DFT results

G0W0 from HSE06 gives tetragonal K2MgTiSi2 in P-4m2, #115 (start: HSE06) a lowest direct HSE06+G0W0 bandgap of 1.13 eV and a smallest vertical gap relative to the band gap Eg, both from HSE06-based G₀W₀ of 0.33 eV.
G0W0 from HSE06 gives monoclinic ZrTeSe2 in P21/m, #11 (start: HSE06) a lowest direct HSE06+G0W0 bandgap of 0.77 eV and a smallest vertical gap relative to the band gap Eg, both from HSE06-based G₀W₀ of 0.17 eV.
G0W0 from HSE06 gives orthorhombic GeS in Cmcm, #63 (start: HSE06) a lowest direct HSE06+G0W0 bandgap of 1.13 eV and a smallest vertical gap relative to the band gap Eg, both from HSE06-based G₀W₀ of 0.12 eV. In experiments on GeS (Pnma), the smallest direct gap is 1.59 eV (single crystal, 295 K, photoreflectance).
G0W0 from HSE06 gives K2BaMo2O8 in R-3m (start: HSE06) a lowest direct HSE06+G0W0 bandgap of 7.78 eV and a smallest vertical gap relative to the band gap Eg, both from HSE06-based G₀W₀ of 0.17 eV.
G0W0 from HSE06 predicts that cubic Sc2Pt2BiSb in F-43m, #216 (start: HSE06) has a lowest direct HSE06+G0W0 bandgap of 0.34 eV and a smallest vertical gap relative to the band gap Eg, both from HSE06-based G₀W₀ of 0.00 eV.
G0W0 from HSE06 predicts that triclinic CuAl2Si2As5 in P1, #1 (start: HSE06) has a lowest direct HSE06+G0W0 bandgap of 2.00 eV and a smallest vertical gap relative to the band gap Eg, both from HSE06-based G₀W₀ of 0.33 eV.